DFT results

triclinic Al2Ga2AsSb3 [P1], V_Al^{×} defect (next to 2 As and 2 Sb), 32-atom simulation cell, with respect to the elemental phases by DFT-r2SCAN (remark: doubtful) -> defect formation enthalpy ΔHf 3.11 eV
BaPt3 [R-3m], (10-10) surface, 6.6 Å film by DFT-PBEsol -> density of electronic states g(E) within roughly 0.2 eV on either side of the Fermi level 0.703 states/eV per atom
monoclinic TaZr4S10 [C2/m], free-standing 2D crystal, 1-layer-thick film by rVV10 -> density of electronic states g(E) within roughly 0.2 eV on either side of the Fermi level 0.323 states/eV per atom
SnS2, free-standing 2D crystal by DFT-PBEsol -> conduction band minimum below the vacuum level 5.20 eV
orthorhombic ZrSc2N3 [Immm] by DFT-PBEsol -> lowest optical-branch frequency at the BZ center (negative for an imaginary mode) 217.8 cm⁻¹
tetragonal FeTlK2O4 [I-4] by PBEsol+DMFT (remark: not the ground state) -> largest local d moment surviving at long times in the paramagnet 4.624 Bohr magnetons, largest instantaneous d-shell moment m_inst 4.660 Bohr magnetons
WInO4 [Cmmm], (010) surface, 10.5 Å film by HSEsol (remark: doubtful: it includes the strain energy of another functional's geometry) -> surface energy per unit area 0.93 J m-2
GaAl5 [P-3m1], (10-10) surface, 7.4 Å film by DFT-r2SCAN -> density of electronic states g(E) within roughly 0.2 eV on either side of the Fermi level 0.396 states/eV per atom
CuAlCl4 [Pna21], Te substituting for Cl (site 1 of 4), 1 in 16 by r²SCANh -> calculated largest spacing between adjacent energy levels near the Fermi level 2.564 eV, calculated energy of the lowest unoccupied state relative to the highest occupied state 1.345 eV, total spin moment ms of the cell 1 Bohr magnetons, maximum local spin moment 0.522 Bohr magnetons [measured: undoped CuAlCl4 (P-42c): optical gap 4.39 eV (powder, diffuse reflectance)]
trigonal WTaTi [P3m1], Mn_Ta defect, sublattice concentration 1/9 by DFT-PBEsol -> density of electronic states g(E) within roughly 0.4 eV on either side of the Fermi level 1.129 states/eV per atom
tetragonal NiPt5P [P4/mmm], Cu_Ni defect, sublattice concentration 1/4 by PBEsol+DMFT -> largest local d moment surviving at long times in the paramagnet 0.561 Bohr magnetons, largest instantaneous d-shell moment m_inst 1.068 Bohr magnetons
(100)-oriented tetragonal IrCoLaGe2 surface [I-4m2], 8.2 Å thick layer by r²SCAN+rVV10 -> electron work function 4.12 eV
orthorhombic Au2Y7Te2 [Imm2], V_Y^{×} defect (next to 3 Te), cell size N_atoms = 33 by DFT-PBEsol -> density of electronic states g(E) within roughly 0.4 eV on either side of the Fermi level 1.011 states/eV per atom
(11-20)-oriented trigonal MoW4Ta surface [P-3m1], 11.2 Å thick layer by DFT-PBEsol -> surface energy per unit area 3.44 J m-2
(001)-oriented monoclinic MoK2O2S2 surface [C2/c], 4.1 Å thick layer by DFT-HSE06 -> calculated band gap 3.58 eV
orthorhombic CoB [Pnma] by DFT-PBEsol -> cell volume per atom 7.5 Å^3/atom [measured: volume 7.86 Å³/atom (diffraction)]
monoclinic SnPbS2 [C2/m] by DFT-PBEsol -> cell volume per atom 24.6 Å^3/atom
monoclinic W4S7Te [Pm], Cl_S defect (site 7 of 7), sublattice concentration 1/28 by HSE06+D3(BJ) -> calculated largest spacing between adjacent energy levels near the Fermi level 1.336 eV, calculated energy of the lowest unoccupied state relative to the highest occupied state 0.000 eV
orthorhombic Zr3Hf3CN5 [Pmm2] by DFT-HSE06 -> density of electronic states g(E) within roughly 0.4 eV on either side of the Fermi level 0.224 states/eV per atom
orthorhombic ZnAg2Ca3 [Cmmm] by DFT (LDA) (remark: doubtful: it includes the strain energy of another functional's geometry) -> formation energy from the elements -0.28 eV per atom
tetragonal Hg2SiS4 [I-4], Bi_Hg defect (site 2 of 2), sublattice concentration 1/10 by DFT-r2SCAN -> calculated largest spacing between adjacent energy levels near the Fermi level 1.436 eV, calculated energy of the lowest unoccupied state relative to the highest occupied state 0.000 eV
hexagonal InTi2N [P63/mmc], Er_Ti defect, sublattice concentration 1/16 by DFT-r2SCAN -> density of electronic states g(E) within roughly 0.4 eV on either side of the Fermi level 0.596 states/eV per atom, DOS spin polarization near EF -12.99 %, total spin moment ms of the cell 2.527 Bohr magnetons, maximum local spin moment 2.700 Bohr magnetons
Hf2N2Se [Immm], (100) surface, 3.6 Å film by DFT-r2SCAN -> mean NN distance 2.080 Å, slab thickness between the outermost nuclei 2.783 Å, minimum nearest-neighbour distance 1.966 Å
monoclinic Cu2Pd2Ba3 [C2/m] by vdW-DF2 (remark: doubtful: it includes the strain energy of another functional's geometry) -> formation energy from the elements -0.55 eV per atom